DFT results

Compound & Space group & Case & Theory & Remark & Result & observed \\
\hline
Cd3 Hg2 Se2 Te3 & Cm & neutral Te vacancy ($\mathrm{V_{Te}}$) (next to 4 Cd), 30 atoms per supercell, pure elements as reference & MS-B86bl & doubtful: it includes the strain energy of another functional's geometry & formation energy 2.3 eV & - \\
Ba3 Br1 F1 N2 Sr1 & Pm & - & SevenNet-0+D3(BJ) (machine-learned potential) & - & bulk modulus 46 GPa & - \\
Pt5 Sc1 Zn4 & P4/mmm & (101) facet, 11.4 Å thin film & r²SCAN+D3(BJ)+SOC & - & work function 4.5 eV & - \\
Al4 B1 Ga3 N8 & Cm & In substitutional on Ga ($\mathrm{In_{Ga}}$) (site 2 of 2), 1/12 substitution & r2SCAN & doubtful: the cell isn't fully relaxed & calculated widest gap near the Fermi level 3.321 eV; calculated gap between filled and empty levels 3.321 eV & - \\
Sr3SiO & Pnma & - & HSE06 & - & calculated widest gap near the Fermi level 0.879 eV; calculated gap between filled and empty levels 0.879 eV & optical gap = 0.84 eV (from a Tauc plot for a direct gap, at room temperature, by diffuse reflectance, on a pressed powder) \\
ordered W$_{0.75}$Mo$_{0.25}$ & P4/nmm & - & WC & doubtful: it includes the strain energy of another functional's geometry & formation energy 0.0 eV/atom & - \\
Co1 Fe6 Ni1 Pd8 & Cmmm & - & BEEF-vdW & doubtful: it includes the strain energy of another functional's geometry & energy of mixing from Fe3Pd4Ni and Fe3Pd4Co in the I4/mmm structure 1.459 meV/atom & - \\
Ca4 Ge3 Nb4 Sn1 & Amm2 & - & PBEsol & - & volume 22 Å³/atom & - \\
Al1 Co2 Ni1 Pt2 & - & (110)-oriented film, ≈8 Å thick, Al → B substitution at the outermost Al sites & HSE06 & - & calculated band gap 0.0 eV & - \\
Sb2 Se6 Sn3 & P$\bar{3}$1m & - & PET-MAD-S 1.6 (machine-learned potential) & - & bulk modulus 41 GPa & - \\
La2 Pd1 Zn1 & P2$_1$/m & - & MS-PBEl & doubtful: it includes the strain energy of another functional's geometry & formation energy -0.6 eV/atom & - \\
Ga1 Hf4 N2 & P2$_1$/m & neutral Hf vacancy ($\mathrm{V_{Hf}}$) (3-fold site), 28-atom simulation cell & HSE06 & - & density of states within about 0.4 eV of the Fermi level 0.252 states/eV per atom & - \\
ordered ScSe$_{0.5}$S$_{0.5}$ & R3m & (11$\bar{2}$0) facet, 5.5 Å thin film & HSE06 & - & calculated band gap 0.0 eV & - \\
FePt6Cu & Fm-3m & - & PBEsol & not the ground state & density of states within about 0.4 eV of the Fermi level 0.918 states/eV per atom; spin polarisation near the Fermi level -14.30 %; largest spin moment on one atom 3.197 μB & - \\
H4 I1 P1 & P4/nmm & free-standing 2D crystal, thickness of 3 layers & HSE06+D3 & - & calculated smallest direct gap 4.106 eV & - \\
Ba4N2FBr & R-3m & S substituting for N, 1 in 8 & HSE06 & doubtful & net spin moment of the cell 0.000 μB; largest spin moment on one atom 0.000 μB & - \\
Cu1 In3 La3 Pt2 & P$\bar{6}$2m & - & v2-sregTM & - & density of states within about 0.4 eV of the Fermi level 0.589 states/eV per atom & - \\
Au1 In1 Sc1 Zn1 & F$\bar{4}$3m & (110) facet, 11.7 Å thin film & WC & - & density of states within about 0.2 eV of the Fermi level 0.445 states/eV per atom & - \\
AuIn & Cmcm & - & r2SCAN & - & density of states within about 0.2 eV of the Fermi level 0.291 states/eV per atom; mean Fermi velocity 11.71 10⁵ m/s & - \\
Sb2SeTe2 & - & neutral Te-on-Sb antisite (next to 2 Se and 4 Te) in a sheet, 20-atom cell & LDA & doubtful & net spin moment of the cell 0.000 μB; largest spin moment on one atom 0.000 μB & - \\
K3TaSeTe3 & R3m & Bi substituting for Te, 1 in 12 & PBEsol & doubtful: this method may have relaxed the cell to another structure than the given one & substitution energy 2.3 eV & - \\
Ta2Ru3 & I4/mmm & (110) surface, 6.7 Å film & PBEsol & - & density of states within about 0.2 eV of the Fermi level 1.191 states/eV per atom & - \\
RbHgTlCl6 & P312 & - & HSE06 & doubtful & hole mass (harmonic mean over directions) 3.791 m_e & - \\
Au2 Cu13 & P$\bar{1}$ & (100) facet, 10.7 Å thin film & r2SCAN & - & calculated band gap 0.0 eV & - \\
MnCo3Al2 & P4/mmm & - & PBEsol & - & volume 11 Å³/atom & - \\
Ba1 Mg1 O8 S2 & R$\bar{3}$ & Nb substitutional on S ($\mathrm{Nb_{S}}$), 1/8 substitution & HSE06 & - & calculated widest gap near the Fermi level 5.941 eV; calculated gap between filled and empty levels 0.707 eV; net spin moment of the cell 1 μB; largest spin moment on one atom 0.309 μB & - \\
Ta5WCN5 & Pm & - & HSE06 & - & density of states within about 0.4 eV of the Fermi level 0.108 states/eV per atom & - \\
Ag5 Hf1 Mg4 & P4/mmm & - & SevenNet-l3i5 (machine-learned potential) & - & formation energy -0.2 eV/atom & - \\
Ca1 Co1 Sb2 & - & (101)-oriented film, roughly 8 angstroms thick, using the ordered phase's crystallographic axes, outermost antimony atoms replaced by tin & PBEsol & - & calculated band gap 0.0 eV & - \\
rhombohedral LaGaO3 & R-3c & Te substituting for Ga, 1 in 6 & PET-OMat-S (machine-learned potential) & - & substitution energy 4.4 eV & - \\
barium silicofluoride & Fm$\bar{3}$m & - & PET-MAD-S 1.6 (machine-learned potential) & - & bulk modulus 53 GPa & - \\
Al5 Ir1 Ni2 Rh2 & R3m & (11$\bar{2}$0) facet, 6.2 Å thin film & PBEsol & - & work function 4.9 eV & - \\